Simulation summary

At the r2SCAN level, CsAgF3 [I4/mcm, no. 140] shows an electronic DOS in a window of about ±0.4 eV centered on the Fermi energy of 0.251 states/eV per atom. According to PBE, CdAlCrS4 [Imma] has an atomic volume of 20 Å^3/atom. According to r2SCAN, Mn2Fe2Co (100) [C2/m, no. 12] (17.2 Å slab) (remark: doubtful: it includes the strain energy of another functional's geometry) has a surface energy per unit area of 1.9 J/m^2. At the r²SCAN0 level, B20 RuSi (remark: doubtful: the step to a band edge, which was taken from another method's bands, may not hold here) shows a computed band-gap energy of 1.4 eV. Experimentally, RuSi (P213) has a band gap of 0.31 eV (activated resistivity). According to r²SCAN+SOC, Mg2CdZn2S5 (11-20) [R3m, no. 160] (3.9 Å slab) (remark: doubtful: it includes the strain energy of another functional's geometry) has a surface energy per unit area of 0.4 J/m^2. At the LDA level, the (0001) surface of β-Si3N4 [P63/m] (7.3 Å film) shows a surface energy per unit area of 3.3 J/m^2. As measured, Si3N4 (phase not stated) has a mean surface energy of 1.8 J/m² (clean powder surface). At the PBE level, CoNiSi4 (101) [P4/mmm, no. 123] (12.3 Å slab) shows an electronic DOS in a window of about ±0.2 eV centered on the Fermi energy of 0.256 states/eV per atom. According to optB88-vdW, InSn (010) [C2/m, no. 12] (9.9 Å slab) (remark: doubtful: the k-mesh, or the interpolation on it, may be too coarse) has an electronic DOS in a window of about ±0.2 eV centered on the Fermi energy of 0.452 states/eV per atom. At the revPBE level, Heusler TiFe2Sn (110) [Fm-3m, no. 225] (10.5 Å slab) (remark: doubtful) shows an electronic DOS in a window of about ±0.2 eV centered on the Fermi energy of 0.920 states/eV per atom. At the PBE level, ZrAs2 (001) [Pnma, no. 62] (4.5 Å slab) (remark: doubtful: it includes the strain energy of another functional's geometry) shows a surface energy per unit area of 1.0 J/m^2. At the LDA level, the neutral Li interstitial (Li_i) in PbSnSe2 [R-3m, no. 166] (28-atom cell, μi = μi(pure element)) (remark: doubtful) shows a formation energy E_f of -0.6 eV. At the LAK level, Fe substituting for Mo in TaWMo2 [Fm-3m] (1 in 16) shows an electronic DOS in a window of about ±0.4 eV centered on the Fermi energy of 0.445 states/eV per atom.